Simulation summary

[r2SCAN] tetragonal Ta2MgN4 (space group P4122): cell volume per atom = 12 Å³/atom
[r2SCAN] monoclinic sodium nickel dioxide (space group C2/c) (remark: the magnetic order is undecided): largest local moment = 0.85 Bohr magnetons, magnetisation μ_0M = 0.30 T, magnetic energy difference ΔE = E_other − E_FM (lowest-energy other order) = 1 meV per magnetic atom; vs experiment: NaNiO2 (monoclinic Jahn-Teller distorted layered structure, C2/m): ordered moment 1 μB (powder, for Ni, neutron diffraction)
[r2SCAN+rVV10] orthorhombic Cl2OF6 (space group P212121): computed energy gap = 3.4 eV
[r2SCAN] monoclinic MoNbZrN5 (space group C2/m): computed lowest direct bandgap = 0.93 eV
[r2SCAN+rVV10] triclinic MoZr2O7 (space group P-1): cell volume per atom = 13 Å³/atom
[PBEsol+DMFT at 600 K] V2B2O5 (space group P-1), double counting: following, bands: pbesol, kelvin: 600: spectral weight on magnetic ions normalised to the total at the poorer edge of the DMFT energy gap, assigned 0 if there is no gap or a broad band sets it = 60 %
[r2SCAN] NaLa2RuO6 (space group P21/c): shear modulus G = 55 GPa, elastic modulus (E) = 143 GPa
[r2SCAN] orthorhombic MnLaN2 (space group Pmmn): B_0 = 163 GPa
[r2SCAN] W2NiC2 (space group Pmm2) (remark: the magnetic order is undecided): net magnetic moment μ = 0.1 μB per atom
[r2SCAN] orthorhombic ordered Hg0.5Zn0.5Se (space group Ibam): cell volume per atom = 26 Å³/atom
[r2SCAN+rVV10] monoclinic ordered Ge0.4Si0.6Se (space group C2): cell volume per atom = 25 Å³/atom
[r2SCAN] cubic Ag2FeMg (space group Fm-3m): E_form = 0.2 eV atom⁻¹